Computed values

SrGeF (R-3m, No. 166) by GGA-PBEsol (remark: without LO-TO splitting) -> ω_max(Γ) 273 cm-1
tetragonal WO3 (P4/ncc, No. 130) by PBE0 -> calculated maximum gap around the Fermi energy 3.105 eV, calculated gap between the highest occupied and lowest unoccupied levels 3.105 eV [experiment: WO3 (P21/c): band gap = 2.8 eV (approximate)]
AcSCl(110) surface (F-43m, No. 216), 22.1 Å thick layer by GGA-PBEsol -> calculated minimum direct band gap 3.083 eV
YGe (Pnma, No. 62), In_{Ge} center, 1 in every 16 substituted by r²SCAN -> unit-cell parameter a 8.004 Å, lattice constant b 3.965 Å, unit-cell parameter c 5.805 Å, mean dopant–neighbour distance over the 9 closest atoms 3.030 Å, relative change in mean atomic volume 1.458 %
B20 NiSi (P2_13, No. 198), Ga_{Si} center, 25% Ga-doped by r²SCAN -> unit-cell parameter a 4.492 Å, mean dopant–neighbour distance over the 7 closest atoms 2.435 Å, relative change in mean atomic volume 1.808 %
ordered Cd0.75Zn0.25S0.25Te0.25Se0.5 (Amm2, No. 38) by HSE -> cell volume per atom 28.0 Å3/atom
CsYMnBr6(11-20) surface (P312, No. 149), 3.5 Å thick layer by LDA+U+SOC -> ionization energy 6.25 eV
BaLa4Mg (P4/mmm, No. 123) by r²SCAN -> electronic DOS in a window of about ±0.4 eV centered on the Fermi energy 1.328 states/eV per atom
K2NaIrH6(110) surface (Fm-3m, No. 225), 5.7 Å thick layer by HISS -> conduction band minimum below the vacuum level 1.49 eV
AsP3 (R3, No. 146), neutral V_{P} center, simulation box of 36 atoms by SCAN+rVV10 -> total spin moment per cell 1 μ_B, largest local spin magnetic moment μ_spin 0.276 μ_B
Ni2B (I4/mcm, No. 140), Ta_{Ni} center, 1 in every 16 substituted by BEEF-vdW -> electronic DOS in a window of about ±0.4 eV centered on the Fermi energy 0.531 states/eV per atom
BiSeBr (P3m1, No. 156), nanosheet, 1-layer slab by rVV10 -> calculated minimum direct band gap 1.884 eV [experiment: BiSeBr (Pnma): smallest direct gap = 1.54 eV (film, room-temperature photoluminescence peak)]
MgLaNi2P2 (P-3m1, No. 164) by PET-OMat-S (machine-learned potential) (remark: without LO-TO splitting) -> ω_max(Γ) 312 cm-1
Zr2S3 (R-3), (11-20) surface, 12.3 Å film by MACE-MPA-0 (machine-learned potential) -> surface energy 0.66 J/m²
ScNiAl4 (P21/m), (110) surface, 3.8 Å film by r²SCAN -> surface energy 1.70 J/m²
GaB4P5 (Imm2), neutral F interstitial, 30-atom cell by r²SCAN -> displacement d_max of the most displaced host atom 0.741 Å
Sr3Ni4Sb4 (I-42m, No. 121), neutral Ni_{Sb} center, simulation box of 33 atoms by SOGGA -> electronic DOS in a window of about ±0.4 eV centered on the Fermi energy 0.820 states/eV per atom
Pd3In (Pm-3m), Cd substituting for Pd, 1 in 24 by optB88-vdW (remark: doubtful: it includes the strain energy of another functional's geometry) -> substitution energy -0.43 eV
ZnTe by HSE12s -> calculated maximum gap around the Fermi energy 2.385 eV, calculated gap between the highest occupied and lowest unoccupied levels 2.385 eV [experiment: band gap = 2.26 eV (cubic, 300 K)]
MgAg2TiSe4 (I-4), neutral Se vacancy, 32-atom cell, from the pure elements by GGA-PBEsol -> formation enthalpy 2.63 eV
MgScHfFe (P4mm), (110) surface, 6.5 Å film by r2SCAN+rVV10 (remark: doubtful) -> electronic DOS in a window of about ±0.2 eV centered on the Fermi energy 0.853 states/eV per atom
Ta6WMo (I4/mmm), (100) surface, 6.9 Å film by r²SCAN -> surface energy 2.81 J/m²
Rb3LaCl6 (R-3, No. 148), neutral La_{Rb} center (site 2 of 2), simulation box of 30 atoms by GGA-PBEsol -> average outward breathing displacement of the defect's nearest neighbours -0.322 Å, displacement d_max of the most displaced host atom 1.436 Å
Ag4Al3 (P1, No. 1), neutral V_{Ag} center (site 3 of 4), simulation box of 28 atoms by HSE -> electronic DOS in a window of about ±0.4 eV centered on the Fermi energy 0.259 states/eV per atom